Computed values

With r²SCAN, we obtain for BeTeO<sub>4</sub> [I-4] a G<sub>VRH</sub> of 18.98 GPa, a Young's modulus (Voigt–Reuss–Hill average) of 45.05 GPa, a single-crystal elastic constant C11 of 57.64 GPa, a single-crystal elastic constant C12 of -10.15 GPa and a single-crystal elastic constant C13 of 19.70 GPa.
Calculations on Mg<sub>2</sub>Dy<sub>3</sub>CrS<sub>8</sub> [R-3m] with GGA-PBE yield an enthalpy of formation of -1.88 eV per atom.
With PBE+D3(BJ), we obtain for Hf<sub>2</sub>SnPtS<sub>8</sub> [P2/m] (uniaxially strained by -1.6% along [100]) a cell volume per atom of 20.8 Å³/atom.
Calculations on In3GaAs2Sb2 [Cm] (+2.4% biaxial strain in the (010) plane, other dimensions held) with GGA-PBEsol yield a calculated E<sub>gap</sub> of 0.00 eV.
With GGA-PBE, we obtain for CdCoO<sub>2</sub> [P-4m2] (remark: not the ground state) an enthalpy of formation of -0.89 eV per atom.
Calculations on ZrGeTe [P4/nmm] (-2.4% uniaxial strain along [001]) with PET-OMat-S+D3(BJ) (machine-learned potential) (remark: without LO-TO splitting) yield an ω<sub>max</sub>(Γ) of 250 cm-1.
Calculations on CdSe [Fm-3m] (uniaxially strained by +3.6% along [111], zero transverse strain) with PET-OMat-S (machine-learned potential) yield a lowest zone-centre optic mode frequency (negative when imaginary) of 60.71 cm-1.
Calculations on AlNO<sub>4</sub> [P3<sub>2</sub>21] with GGA-PBEsol (remark: doubtful) yield a hole effective mass (harmonic mean over directions) of 5.714 m_0.
Calculations on Ti<sub>3</sub>Ga [I4/mmm] with GGA-PBEsol yield a cell volume per atom of 15.8 Å³/atom. In experiments on Ti3Ga (P63/mmc), the volume is 16.54 Å³/atom (diffraction).
With PET-OMat-S (machine-learned potential), we obtain for In<sub>3</sub>PAs<sub>2</sub> [P3m1] (uniaxially strained by +2% along [0001], zero transverse strain) a lowest zone-centre optic mode frequency (negative when imaginary) of 41.26 cm-1.
With LAK, we obtain for GeBiGaS<sub>4</sub> [I-4m2] (remark: doubtful: the gap is so narrow that the bands may be crossed or inverted) a calculated minimum vertical band gap of 1.167 eV.
With GGA-PBEsol, we obtain for Li<sub>4</sub>Fe<sub>3</sub>CoS<sub>8</sub> [R-3m] a magnetization M of 0.19 μB per atom.